DFT results

hafnium(III) nitride (#194), +3.6% uniaxial strain along [0001], other dimensions held
functional: r2SCAN
remark: without LO-TO splitting
highest phonon wavenumber at q = 0 (without LO–TO splitting): 576 cm-1

1T-HfS2 (P-3m1), +1.6% biaxial strain in the (0001) plane
functional: PBE+D3(BJ)
lowest optical phonon frequency at Γ (imaginary shown as negative): 147.8 cm-1
mean electronic dielectric constant ε_∞: 8.609
mean long-wavelength refractive index: 2.934
experiment: unstrained HfS2 (P-3m1): electronic permittivity 6.2 (in the basal plane), refractive index 2.49